Computed values

DFT-PBEsol predicts that monoclinic scandium oxide (remark: without LO-TO splitting) has a top zone-centre optical mode of 672 cm⁻¹. Experiment gives Sc2O3 (Ia-3) a highest zone-centre phonon of 669 cm⁻¹ (powder, Raman).
HSE03 predicts that orthorhombic W2AuPd3 in Pmm2 (uniaxial [001] strain of +2.4%) (remark: without LO-TO splitting) has a top zone-centre optical mode of 212 cm⁻¹.
DFT-PBEsol predicts that Li2TiF6 in P-31m (+2.25% shear strain between [0001] and [1-100]) (remark: without LO-TO splitting) has a top zone-centre optical mode of 592 cm⁻¹.
GAM predicts that tetragonal Ga2SbTe4 in I4/m (remark: without LO-TO splitting) has a top zone-centre optical mode of 202 cm⁻¹.
DFT-PBEsol gives tetragonal CuCd2GaTe4 in I-42m (remark: without LO-TO splitting) a top zone-centre optical mode of 191 cm⁻¹.
DFT-r2SCAN gives LaNiPtGa in R3m (remark: without LO-TO splitting) a top zone-centre optical mode of 224 cm⁻¹.
DFT-PBEsol predicts that rhombohedral Cd3Zn4Se7 in R3m (remark: without LO-TO splitting) has a top zone-centre optical mode of 236 cm⁻¹.
PET-MAD-S 1.6 (machine-learned potential) predicts that NiAs-type SnCu in P63/mmc (+2% (0001) biaxial strain, out-of-plane dimension fixed) (remark: without LO-TO splitting) has a top zone-centre optical mode of 217 cm⁻¹.
rVV10 predicts that GeSe in Cmcm (on the lattice of GeTe) (remark: without LO-TO splitting) has a top zone-centre optical mode of 253 cm⁻¹. When unstrained GeSe (gamma, hexagonal layered, P63mc) is measured, the highest zone-centre phonon is 269 cm⁻¹ (Raman spectroscopy).
PET-MAD-S 1.6 (machine-learned potential) gives tetragonal AgIn3P2Te2 in P-4m2 (remark: without LO-TO splitting) a top zone-centre optical mode of 303 cm⁻¹.
DFT-r2SCAN predicts that rhombohedral Na2HfWO6 in R-3 (remark: without LO-TO splitting) has a top zone-centre optical mode of 939 cm⁻¹.
DFT-PBEsol gives tetragonal LaPdGeO in P4/nmm (remark: without LO-TO splitting) a top zone-centre optical mode of 459 cm⁻¹.
DFT-HSE06 gives trigonal AcCuSeO6 in P312 (at the lattice parameters of AcCuTeO6) (remark: without LO-TO splitting) a top zone-centre optical mode of 697 cm⁻¹.
PET-OMat-S (machine-learned potential) predicts that tetragonal Hf4GaPbAs6 in I-42m (remark: without LO-TO splitting) has a top zone-centre optical mode of 245 cm⁻¹.
PET-OMat-S (machine-learned potential) gives cubic V6RhGa in Pm-3 (remark: without LO-TO splitting) a top zone-centre optical mode of 313 cm⁻¹.
PET-OMat-S+D3(BJ) (machine-learned potential) gives trigonal AlPSnS in P3m1 (remark: without LO-TO splitting) a top zone-centre optical mode of 396 cm⁻¹.